Calculated properties

Within r²SCAN+rVV10, tetragonal bismuthyl bromide is found to have a vdW-corrected r2SCAN phonon thermal conductivity κ_ph in the direction of best heat conduction at room temperature of 4.88 W/m·K.
double perovskite Ba2MgMoO6 was studied in r²SCAN+U (remark: without LO-TO splitting), where its top zone-centre optical mode equals 781 1/cm. Experimentally, Ba2MgMoO6 (Fm-3m) has a highest zone-centre phonon of 779 cm⁻¹ (powder, Raman).
Within r²SCAN, Heusler Co2MnGe is found to have a largest atomic magnetic moment of 3.17 Bohr magnetons, a saturation magnetic polarisation J_s of 1.27 T, a Fermi-level spin polarization magnitude of 80 % and an energy change from FM to the most stable non-FM ordering of 149 meV per magnetic atom. When it is measured, the ordered moment is 3.6 μB (L21, for Mn) and the saturation magnetisation is 1.307 T (bulk).
The (301) surface plane of Ca2YIr4Ge4 [I-42m, no. 121] was studied in r²SCAN (remark: perhaps lowered by a distortion), where its surface energy γ equals 1.4 J/m².
Within r²SCAN, Zn3In2Te6 [C2, no. 5] (temperature: 300) is found to have a lattice thermal conductivity κ_L in the c direction at room temperature from the phonon BTE with the r2SCAN functional of 3.96 W/m·K.
Sr12Fe8O27 [P-1, no. 2] was studied in Boltzmann equation in r²SCAN+U, where its proportion of κ_lat due to intermode phonon tunnelling at room temperature (Boltzmann transport, r²SCAN+U) equals 21.83 % and its mean phonon Γ/ω at room temperature (r2SCAN+U BTE) equals 2.88 %.
B1 yttrium mononitride was studied in r²SCAN, where its enthalpy of formation equals -2.0 eV per atom. In the lab, it shows a formation enthalpy of -301 kJ/mol, or -1.56 eV/atom (298 K).
orthorhombic nickel monosilicide [Pnma, no. 62] was studied in r²SCAN, from the optical spectrum, where its plasma frequency of the Drude term equals 5.41 eV. As measured, it has a plasma energy of 3.8 eV (Drude fit to optical constants).
Within r²SCAN, hexagonal palladium monotelluride is found to have a ρ of 8.94 g/cm3, a ΔE vs. competing phases of 23 meV per atom, a crystal binding energy relative to isolated atoms of 3.54 eV per atom and a DOS at the Fermi level of 0.53 per eV per atom. Experimentally, it has a density of 9.18 g/cm³ (kotulskite, nickeline type) and a cohesive energy of 626 kJ/mol (heats of formation).
Within G0W0 with spin-orbit coupling, Pb2HfZrO6 [R3, no. 146] is found to have a calculated band-gap energy of 4.2 eV.
cubic antiperovskite Mg3AsN was studied in HSEsol, where its enthalpy of formation equals -0.9 eV per atom.
AgAl3As2Te2 [P-4m2, no. 115] (carriers: electrons) was studied in HSE, where its HSE06 electron effective mass along the lightest direction equals 0.28 mₑ, its effective mass m* of electrons along the axis of largest mass from the HSE06 hybrid functional equals 14.87 mₑ, its assured HSE06 electron DOS effective mass equals 0.75 mₑ, its N_v*K* (electrons, HSE06) equals 2.5, its assured Fermi surface complexity factor for electrons from HSE06 equals 2.5 and its minimum vertical separation between the two lowest conduction bands near the CBM (HSE06) equals 0.10 eV.
Within Boltzmann equation in PET-MAD, on a structure that the potential relaxed and DFT didn't, zircon-type scandium orthoarsenate [I4_1/amd, no. 141] (temperature: 300) is found to have a direction-averaged lattice thermal conductivity at room temperature from the phonon BTE with a machine-learning interatomic potential of 10.63 W/m·K, a MLIP-BTE lattice thermal conductivity κ_L in the best-conducting direction at room temperature of 13.29 W/m·K, a lattice thermal conductivity along the least conductive direction at room temperature (BTE, machine-learned potential) of 9.30 W/m·K, a κ_L,max/κ_L,min at room temperature (MLIP, BTE) of 1.43, a Tr(κ_L)/3 of the isotope-pure crystal at room temperature from the phonon Boltzmann equation with an ML interatomic potential of 10.65 W/m·K and a mean frequency-normalised phonon linewidth at room temperature from MLIP-based Boltzmann transport of 1.57 %.
SrLaTa2O3N3 [Cm, no. 8] (temperature: 300) was studied in r²SCAN, where its lattice thermal conductivity κ_L in the c direction at room temperature from the phonon BTE with the r2SCAN functional equals 5.02 W/m·K.
MgZrAl2 [P4/mmm, no. 123] was studied in r²SCAN, where its average volume per atom equals 18 A^3/atom.
Within MPB, on r²SCAN with the gap of HSE06, Hg2Cd2ZnTe5 [I-4m2] is found to have a smallest distance between the centers of two waveguides for 1550 nm light of 1074 nm.
Within r²SCAN+rVV10, the (031) surface plane of Cu13Si2 [P-1, no. 2] is found to have an electron work function of 5.0 eV.
Within Meep, on r²SCAN, L21 Cu2TiIn (gap: HSE06) is found to have a best focus (BF) difference between two pitches on the photomask of 12.1 nm and an image contrast of the mask's dense lines of 91.7 %.
Bi2SnTe4 [R-3m, no. 166] was studied in optB86b-vdW, where its net spin moment equals 0.0 μ_B/atom.
Within r²SCAN, Sm2Rh3Ga9 [Cmcm, no. 63] is found to have an enthalpy of formation of -0.8 eV per atom.
Within r²SCAN, for the best-conducting or the mean polarisation, MnP-type WP [Pnma] (remark: above a zero of ε1 at 0.83 eV that is too damped to count) is found to have a lowest plasmon energy for the most conductive or the average polarisation of 23.79 eV.
Sc4SeS5 [C2/m, no. 12] was studied in r²SCAN, where its largest principal value of the r2SCAN BTE lattice thermal conductivity tensor at room temperature equals 8.29 W/m·K.
Within GGA-PBEsol, the (11-20) surface plane of Co3InSn2 [P6/mmm, no. 191] is found to have a surface energy γ of 1.6 J/m².
Within r²SCAN+rVV10, Th5As4Te [R-3m, no. 166] is found to have a ρ of 9.50 g/cm3, a ΔE vs. competing phases of 5 meV per atom, a crystal binding energy relative to isolated atoms of 6.18 eV per atom and a DOS at the Fermi level of 0.58 per eV per atom.